Simulation summary

With DFT (LDA), we obtain for Te substituting for As (site 2 of 5) in In2Ga2BAs5 [Cm] (1 in 15) (remark: doubtful: it includes the strain energy of another functional's geometry) a substitution energy of 0.85 eV. Calculations on the AlCu2Sc3 (101) surface [P4/mmm, no. 123] (12.3-Å-thick slab) with vdW-DF3-opt2 yield a density of states within about 0.2 eV of the Fermi level of 0.898 states/eV per atom. Calculations on a neutral Co vacancy in Co3Sn7 [Im-3m] (40-atom cell) with DFT-PBEsol yield a density of states within about 0.4 eV of the Fermi level of 0.507 states/eV per atom. Calculations on Ti3GaC [P4/mbm] with DFT-PBEsol yield a volume of 13.9 Å³/atom. With LDA+U, we obtain for the Ti2CaSrO6 (100) surface [I-42m, no. 121] (10.8-Å-thick slab) a theoretical band gap of 2.80 eV. Calculations on the Pd4RuTi3 (110) surface [P4/mmm, no. 123] (6.7-Å-thick slab) with PET-OMAD-S (machine-learned potential) yield a surface energy of 1.78 J/m2. With DFT-r2SCAN, we obtain for the (100) surface of YPd5Al2 [I4/mmm] (10.2 Å film) a surface energy of 1.64 J/m2. Calculations on the In2NaI3 (001) surface [Immm, no. 71] (14.3-Å-thick slab) with GW (G0W0 from PBEsol) yield a theoretical band gap of 3.16 eV. With DFT-HSE06, we obtain for Al2In4P5As [Pmm2, no. 25] a theoretical widest gap near the Fermi level of 1.678 eV and a theoretical gap between filled and empty levels of 1.678 eV. With DFT-r2SCAN, we obtain for the point defect Ni_Au (next to 3 Au) in CuAu3La2 [Pmm2, no. 25] (substitution level 1/12) a substitution energy of 1.11 eV. With HSEsol, we obtain for the Mo4VGeSi2 (101) surface [I4/mcm, no. 140] (4.3-Å-thick slab) a density of states within about 0.2 eV of the Fermi level of 0.403 states/eV per atom. With MACE-MPA-0 (machine-learned potential), we obtain for Ga2Mg3Ba [C2/m, no. 12] a volume of 26.1 Å³/atom. Calculations on Nb3B4 [Immm] with DFT-PBEsol yield a volume of 10.3 Å³/atom. In the lab, it shows a volume of 10.97 Å³/atom (diffraction). Calculations on Ca4GeTe3S2 [P1, no. 1] with DFT-r2SCAN yield a theoretical band gap of 2.05 eV. Calculations on the point defect v_S⁰ (site 2 of 5) in ZrHf3S5Te3 [Pm, no. 6] (supercell of 24 atoms) with rVV10 (remark: doubtful: the moment doesn't fit the electron count, so bands are partly filled on this k-mesh) yield a net spin moment of the cell of 1.614 μB and a largest spin moment on one atom of 0.243 μB. With DFT-HSE06, we obtain for the AlWO4 (100) surface [Cmmm, no. 65] (9.5-Å-thick slab) a theoretical band gap of 0.00 eV.